First-principles data

formula & symmetry & case & method & remark & result & measured \\
\hline
rhombohedral NaHoGe2Te4 & R-3m & - & HSE06 & 4f levels left out & calculated minimum vertical gap between the valence and conduction bands 1.99 eV; bandgap calculated with spin–orbit coupling (SOC) 1.23 eV & - \\
TaPtAl & F-43m & - & r2SCANh & - & calculated minimum vertical gap between the valence and conduction bands 1.26 eV; ρ 12.25 g cm⁻³; decomposition energy ΔE_d (compound minus competing phases) 13 meV/atom & - \\
orthorhombic In2TiO5 & Pnma & - & HSE06 & - & calculated minimum vertical gap between the valence and conduction bands 3.77 eV & - \\
tetragonal Cd2GeTe4 & I-4 & - & r2SCANh & - & calculated minimum vertical gap between the valence and conduction bands 1.42 eV; ρ 5.70 g cm⁻³; decomposition energy ΔE_d (compound minus competing phases) 10 meV/atom & - \\
Bi2Al4O9 & Pbam & - & HSE06 & - & calculated minimum vertical gap between the valence and conduction bands 4.10 eV & - \\
orthorhombic ordered InSb0.5As0.5 & P212121 & - & HSE06 & - & calculated minimum vertical gap between the valence and conduction bands 0.48 eV; bandgap calculated with spin–orbit coupling (SOC) 0.31 eV & InSb0.5As0.5 (alloy, zinc blende, F-43m): band gap 0.11 eV (film, 5 K, magneto-infrared transmission) \\
orthorhombic ordered Mg0.75Cd0.25O & Pmn21 & - & r2SCANh & - & calculated minimum vertical gap between the valence and conduction bands 3.70 eV; bandgap calculated with spin–orbit coupling (SOC) 3.58 eV; ρ 4.07 g cm⁻³; decomposition energy ΔE_d (compound minus competing phases) 110 meV/atom & - \\
triclinic Na2Sr3(O2)4 & P-1 & - & HSE06 & - & calculated minimum vertical gap between the valence and conduction bands 5.11 eV; bandgap calculated with spin–orbit coupling (SOC) 5.03 eV; ρ 3.92 g cm⁻³; decomposition energy ΔE_d (compound minus competing phases) 37 meV/atom & - \\
monoclinic Ag2HgSnTe3S & Cm & - & HSE06 & - & calculated minimum vertical gap between the valence and conduction bands 0.53 eV & - \\
orthorhombic Sc2CrMo2O12 & Fmm2 & - & HSE06 & - & calculated minimum vertical gap between the valence and conduction bands 2.90 eV; bandgap calculated with spin–orbit coupling (SOC) 2.77 eV & - \\
M'-type TmTaO4 & - & - & HSE06 & 4f levels left out & calculated minimum vertical gap between the valence and conduction bands 6.19 eV & - \\
Ca3Hf2O7 & Cmc21 & - & HSEsol & - & calculated minimum vertical gap between the valence and conduction bands 6.22 eV; ρ 6.26 g cm⁻³ & - \\
rhombohedral Mg2P2Se6 & R-3 & - & HSE06 & - & calculated minimum vertical gap between the valence and conduction bands 3.06 eV; bandgap calculated with spin–orbit coupling (SOC) 3.05 eV; ρ 3.60 g cm⁻³; decomposition energy ΔE_d (compound minus competing phases) -94 meV/atom & - \\
orthorhombic CuBS2 & Cmc21 & - & HSE06 & - & calculated minimum vertical gap between the valence and conduction bands 1.91 eV & CuBS2 (I-42d): band gap 3.61 eV (powder, UV-Vis diffuse reflectance) \\
monoclinic As2O5 & C2/c & - & HSE06 & - & calculated minimum vertical gap between the valence and conduction bands 4.07 eV; bandgap calculated with spin–orbit coupling (SOC) 3.86 eV & - \\
cubic Y3Sc2Al3O12 & Ia-3d & - & HSE06 & - & calculated minimum vertical gap between the valence and conduction bands 6.11 eV & band gap 6.0 eV (garnet, 298 K) \\
triclinic NaCd11Zn11BO24 & P1 & - & B3LYP & - & calculated minimum vertical gap between the valence and conduction bands 2.04 eV; ρ 5.89 g cm⁻³ & - \\
Sm2Th2UO10 & R-3m & - & HSE06 & 4f levels left out & calculated minimum vertical gap between the valence and conduction bands 3.07 eV & - \\
monoclinic LiAlSiTe2Se2 & C2 & - & HSE06 & - & calculated minimum vertical gap between the valence and conduction bands 2.77 eV; bandgap calculated with spin–orbit coupling (SOC) 2.59 eV & - \\
orthorhombic CaAg2SiSe4 & I222 & - & HSE06 & - & calculated minimum vertical gap between the valence and conduction bands 1.31 eV & - \\
cubic ordered Mg0.5Zn0.5S & F-43m & - & HSE06 & - & calculated minimum vertical gap between the valence and conduction bands 3.60 eV; ρ 2.99 g cm⁻³; decomposition energy ΔE_d (compound minus competing phases) 24 meV/atom & - \\
rhombohedral ordered Ga0.5Al1.5O3 & R3 & - & HSE06 & - & calculated minimum vertical gap between the valence and conduction bands 6.91 eV; bandgap calculated with spin–orbit coupling (SOC) 6.83 eV & Ga0.5Al1.5O3 (alloy, R-3c): band gap 7.88 eV (film, XPS energy-loss onset) \\
rhombohedral BeS & R3m & - & HSE06 & - & calculated minimum vertical gap between the valence and conduction bands 5.90 eV & - \\
orthorhombic CaHfO3 & Pnma & non-spin-polarized & r²SCAN & - & calculated minimum vertical gap between the valence and conduction bands 5.04 eV & - \\